DFT results

With rev-vdW-DF2, we obtain for Fe(W) (next to 6 Se) in W2SSe3 (No. 156) (with 12.5% iron) an a of 3.271 Å, a unit cell dimension c of 12.85 Å, a mean distance between the dopant and its 6 nearest neighbours of 2.463 Å and a volumetric strain based on volume per atom of -0.397 %. With PBEsol, we obtain for Ag(Ni) (next to 4 Ni and 6 Si) in CoNi3Si4 (No. 31) (with 8.33% silver) an a of 3.274 Å, a lattice constant b of 10.34 Å, a unit cell dimension c of 5.670 Å, a mean distance between the dopant and its 10 nearest neighbours of 2.580 Å and a volumetric strain based on volume per atom of 2.347 %. Experimentally, LiMg2Ga (Fm-3m) has a = 6.569 Å (diffraction). Calculations on LiMg2Ga (No. 225) with PBE (remark: doubtful) yield an a of 6.693 Å. In experiments on Ti3AlC (Pm-3m), a = 4.156 Å (powder). With PBEsol, we obtain for P-Ti3AlC an a of 4.143 Å. With rVV10, we obtain for Cu substituting for Co in CoCl2 (C2/m) (1 in 12) an a of 6.248 Å, a lattice constant b of 3.539 Å, a unit cell dimension c of 6.048 Å, a mean distance between the dopant and its 6 nearest neighbours of 2.482 Å and a volumetric strain based on volume per atom of -0.013 %. With PBEsol, we obtain for InBNSb (No. 156) an a of 3.598 Å and a unit cell dimension c of 6.114 Å. With r2SCAN+D3(BJ), we obtain for Pb(Ga) (site 2 of 4) in Ga4TeSe2S (No. 156) (substituted fraction x = 1/16) an a of 3.845 Å, a unit cell dimension c of 16.25 Å, a mean distance between the dopant and its 4 nearest neighbours of 2.713 Å and a volumetric strain based on volume per atom of 2.691 %. Calculations on MoReS4 (Pm) with PBE+D3(BJ) yield an a of 5.459 Å, a lattice constant b of 3.113 Å, a unit cell dimension c of 6.279 Å, a volumetric mass density of 6.669 g/cm³, a mean nearest-neighbour distance of 2.385 Å and a cell angle beta (conventional cell) of 106.7 degrees. Calculations on Sb(Ge) (site 5 of 6) in SiGe (No. 156) (substituted fraction x = 1/18) with PBEsol yield an a of 3.950 Å, a unit cell dimension c of 19.30 Å, a mean distance between the dopant and its 4 nearest neighbours of 2.598 Å and a volumetric strain based on volume per atom of 1.337 %. With r2SCAN, we obtain for Si(As) in LiAsF6 (No. 148) (substituted fraction x = 1/4) an a of 4.882 Å, a unit cell dimension c of 12.98 Å, a mean distance between the dopant and its 6 nearest neighbours of 1.686 Å and a volumetric strain based on volume per atom of -0.458 %. With PBEsol, we obtain for Zn3InGaO6 (No. 160) an a of 3.288 Å and a unit cell dimension c of 41.37 Å. With r2SCAN, we obtain for Ti5MoN6 (C2/m) an a of 9.497 Å, a lattice constant b of 4.257 Å, a unit cell dimension c of 6.020 Å, a volumetric mass density of 6.033 g/cm³, a mean nearest-neighbour distance of 2.097 Å and a cell angle beta (conventional cell) of 108.5 degrees. In experiments on SrTiO3 (I4/mcm), a = 5.507, c = 7.796 Å (50 K). Calculations on tetragonal SrTiO3 with PBEsol yield an a of 5.496 Å and a unit cell dimension c of 7.816 Å. With LDA, we obtain for HfMoCN (No. 156) an a of 2.953 Å and a unit cell dimension c of 5.699 Å. Calculations on GeSb2Se2Te2 (R-3m) with r2SCAN yield an a of 4.153 Å, a unit cell dimension c of 38.35 Å, a volumetric mass density of 6.341 g/cm³, a mean nearest-neighbour distance of 2.906 Å and a shortest interatomic distance d_min of 2.813 Å. With r2SCAN, we obtain for SnSi7C8 (No. 6) an a of 5.441 Å, a lattice constant b of 3.136 Å, a unit cell dimension c of 10.29 Å and a cell angle beta (conventional cell) of 90.03 degrees. Calculations on Mn2FeCo3Ni6 (No. 25) with PBE yield an a of 3.547 Å, a lattice constant b of 3.549 Å and a unit cell dimension c of 10.71 Å. With PBEsol, we obtain for LiCa2Tl (No. 225) an a of 7.611 Å. Calculations on S(N) (site 1 of 2) in β-Si3N4 (No. 176) (substituted fraction x = 1/24) with PBEsol yield an a of 7.706 Å, a unit cell dimension c of 2.929 Å, a mean distance between the dopant and its 3 nearest neighbours of 2.182 Å and a volumetric strain based on volume per atom of 2.675 %. In experiments on PbTe (Fm-3m), a = 6.44 Å (NaCl type (B1)). Calculations on B1 PbTe with PBE yield an a of 6.562 Å. Calculations on Ga substituting for Sn (site 1 of 2) in BeCdSn2P4 (I-4) (1 in 8) with r2SCAN yield an a of 5.594 Å, a unit cell dimension c of 11.33 Å, a mean distance between the dopant and its 4 nearest neighbours of 2.374 Å and a volumetric strain based on volume per atom of -1.688 %. With PBE, we obtain for Sn(Ga) in A15 Nb3Ga (substituted fraction x = 1/8) an a of 5.194 Å, a mean distance between the dopant and its 12 nearest neighbours of 2.964 Å and a volumetric strain based on volume per atom of 1.106 %. With PBEsol, we obtain for Zr4C3N (No. 221) an a of 4.641 Å. Calculations on Y2Sc3N5 (R-3m) with PBEsol yield an a of 3.275 Å and a unit cell dimension c of 40.09 Å.